Computed values

crystal & space group & case & method & remark & result & lab value \\
\hline
rhombohedral Ti2Hf2CN3 (11-20) surface & R-3m & 4.7 Å thin film & optB88-vdW & - & near-Fermi-level density of states (DOS, window half-width ≈ 0.2 eV) 0.546 states/eV per atom & - \\
quartz (silicon(IV) oxide) & P3121 & - & HSE06@PBE & - & calculated Eg (direct) 7.835 eV & SiO2 (P42/mnm): optical gap = 8.75 eV (single crystal, 290 K, optical absorption threshold) \\
monoclinic GeSi2N4 & P21/m & - & PET-OMAD-S (machine-learned potential) & - & E_f -0.90 eV atom⁻¹ & - \\
trigonal Ga6P5As & P3m1 & Ge_P (site 5 of 5), 5% Ge doping & r2SCAN & - & a-axis length 3.869 angstrom; unit cell dimension c 19.22 angstrom; doped-site bond distance d_avg, averaged over the 4 nearest neighbours 2.414 angstrom; change in average atomic volume 0.549 % & - \\
monoclinic TaHfTe4 & P2/m & - & LDA & - & near-Fermi-level density of states (DOS, window half-width ≈ 0.4 eV) 0.489 states/eV per atom & - \\
monoclinic V2CdZnO7 & C2 & - & PBE & - & electron band mass 1.88 m_0 & - \\
PbSi2Ge3 & Imm2 & - & PBEsol & - & a-axis length 4.059 angstrom; lattice parameter b 12.23 angstrom; unit cell dimension c 5.824 angstrom & - \\
monoclinic Bi2Sb2STe4Se & Cm & - & r2SCAN & doubtful: it includes the strain energy of another functional's geometry & enthalpy of mixing ΔH_mix from the C2/m end members Bi2Sb2STe5 and Bi2Sb2SSe5 2.304 meV per atom & - \\